With LDA, we obtain for a two-dimensional crystal of 4H-gallium(II) selenide (2 ML) a calculated E_g^dir of 1.544 eV. Measurements on GaSe (P63mc) find a band gap of 2.3 eV (film, 3 layers, 77 K, scanning tunnelling spectroscopy). Calculations on the (010) surface of CuBiTeSe (Pmc2_1, #26) (13.1 Å slab) with PBE+D3 (remark: doubtful: the gap is so narrow that the bands may be crossed or inverted) yield a calculated E_g^dir of 0.327 eV. Calculations on the (001) surface of Ge (P43212) (5.4 Å film, hydrogen-capped) with HSE06 yield a calculated E_g^dir of 2.648 eV. Calculations on the (010) surface of ordered HgSe0.2Te0.8 (Cm, #8) (9.1 Å slab) with HSEsol yield a calculated E_g^dir of 1.217 eV. Calculations on a (110) slab of disilicon dinitride oxide (Si2N2O) (thickness ≈ 9 Å) with HSE06@PBE yield a calculated E_g^dir of 5.373 eV. With PBE+U, we obtain for rutile TiO2 (P42/mnm) a calculated E_g^dir of 2.400 eV. In the lab, TiO2 (P42/mnm) shows a smallest direct gap of 3.2 eV (rutile). Calculations on the (010) surface of Pb3S2Se (Immm, #71) (12.0 Å slab) with r²SCAN+rVV10 yield a calculated E_g^dir of 1.523 eV. With r2SCAN, we obtain for the (11-20) surface of Mg2AsI (R3m, #160) (11.2 Å slab) a calculated E_g^dir of 1.698 eV.